We ran DFT (PBEsol) on tungsten cobalt nickel silicide (W8CoNiSi2) (No. 89) (-4.5% biaxial strain in the (001) plane) and found that its volume is 13.4 Å³ per atom.
When AsIn2Sb (No. 156) is calculated with r²SCAN+D4, the volume is 31.5 Å³ per atom.
We ran PET-OMat-S (machine-learned potential) on cesium thallium nickel fluoride (Cs2TlNiF6) (No. 225) and found that its volume is 18.3 Å³ per atom.
When AgCuAl2 intermetallic (No. 25) (+3% uniaxial strain along [001]) is calculated with r2SCAN meta-GGA, the volume is 15.0 Å³ per atom.
We ran DFT (PBE) on GdPt2AgZn2 intermetallic (No. 44) and found that its volume is 17.6 Å³ per atom.
We ran PET-OMAD-S (machine-learned potential) on silver oxide (AgO) (No. 131) (+1.6% biaxial strain in the (001) plane) and found that its volume is 14.4 Å³ per atom. Measurements on unstrained AgO (C2/c) find a volume of 13.31 Å³/atom (diffraction).
When Br3ClLi4 (No. 221) is calculated with PET-OMat-S+D3(BJ) (machine-learned potential), the volume is 18.6 Å³ per atom.
We ran DFT (PBE) on scandium aluminum nitride (ScAl3N4) (No. 156) and found that its volume is 11.6 Å³ per atom.
When GeO7Sc2Si (No. 8) is calculated with DFT (PBEsol), the volume is 11.9 Å³ per atom.
When OSZr (No. 115) (at 15 GPa) is calculated with DFT-LDA, the volume is 14.4 Å³ per atom. In the lab, OSZr (P213) at ambient pressure shows a volume of 15.40 Å³/atom (diffraction).
We ran r2SCAN meta-GGA on HfTiO4 (Pmmm) (-1.2% uniaxial strain along [100]) and found that its volume is 11.4 Å³ per atom.
We ran PET-MAD-S 1.6 (machine-learned potential) on ThCr2Si2-type BaRh2As2 (I4/mmm) (+1% uniaxial strain along [100]) and found that its volume is 21.6 Å³ per atom.
When thorium silicide (ThSi2) (No. 225) is calculated with PET-OMat-S (machine-learned potential), the volume is 26.2 Å³ per atom. When ThSi2 (P6/mmm) is measured, the volume is 20.38 Å³/atom (diffraction).
When Ga3As2Sb (I-4m2) is calculated with DFT-LDA, the volume is 24.0 Å³ per atom.
When Cl2MoP2Re (No. 187) (at 2 GPa) is calculated with DFT-LDA, the volume is 15.6 Å³ per atom.
We ran PET-OMat-S+D3(BJ) (machine-learned potential) on 19H-SiC (P3m1) and found that its volume is 10.3 Å³ per atom. Experimentally, it has a volume of 10.34 Å³/atom (diffraction).
We ran DFT (PBEsol) on Cu (+1.6% biaxial strain in the (001) plane) and found that its volume is 11.4 Å³ per atom. As measured, unstrained Cu (Fm-3m) has a volume of 11.58 Å³/atom (diffraction).
We ran MACE-MPA-0 (machine-learned potential) on barium calcium ruthenium oxide (BaCaRu2O6) (No. 44) and found that its volume is 12.7 Å³ per atom.
We ran SevenNet-l3i5 (machine-learned potential) on yttrium manganese cobalt oxide (Y2MnCoO6) (No. 187) (-2% biaxial strain in the (11-20) plane) (remark: not the ground state) and found that its volume is 12.6 Å³ per atom.
We ran MACE-MPA-0 (machine-learned potential) on hafnium titanium selenide (HfTiSe4) (No. 166) (at 6 GPa) and found that its volume is 19.6 Å³ per atom.
When NaSr2LaTi4O12 (P-42m) is calculated with PET-OMat-S (machine-learned potential), the volume is 12.0 Å³ per atom.
We ran rev-vdW-DF2 on INbP (No. 187) and found that its volume is 25.2 Å³ per atom.
When Sn3Ge8C (Pm) is calculated with DFT-LDA, the volume is 22.7 Å³ per atom.
When Co5Ni intermetallic (No. 10) (-1.5% biaxial strain in the (001) plane) is calculated with EAM (force field), the volume is 11.3 Å³ per atom.
We ran MACE-MPA-0 (machine-learned potential) on Hf5N8Si (No. 166) (at 10 GPa) and found that its volume is 11.8 Å³ per atom.
We ran r2SCAN meta-GGA on rubidium-intercalated graphite (C8Rb) (-1.5% uniaxial strain along [010]) and found that its volume is 13.2 Å³ per atom.
When Lu2O2S (No. 164) is calculated with DFT (PBE), the volume is 15.8 Å³ per atom.
When cadmium mercury sulfide (CdHg5S6) (No. 1) is calculated with DFT (PBEsol), the volume is 23.0 Å³ per atom.
When Ag2HgSnSe4 (I-42m) is calculated with DFT (PBEsol), the volume is 27.4 Å³ per atom. When Ag2HgSnSe4 (Pmn21) is measured, the volume is 27.13 Å³/atom (diffraction).
When Al4AsP3 (No. 215) is calculated with GFN1-xTB (tight binding), the volume is 21.4 Å³ per atom.
We ran MACE-MPA-0 (machine-learned potential) on Hg2MgSTe2 (No. 44) (+1% uniaxial strain along [100]) and found that its volume is 32.8 Å³ per atom.
When AsGa4Sb3 (No. 38) (+0.5% uniaxial strain along [010]) is calculated with DFT (PBE), the volume is 28.5 Å³ per atom.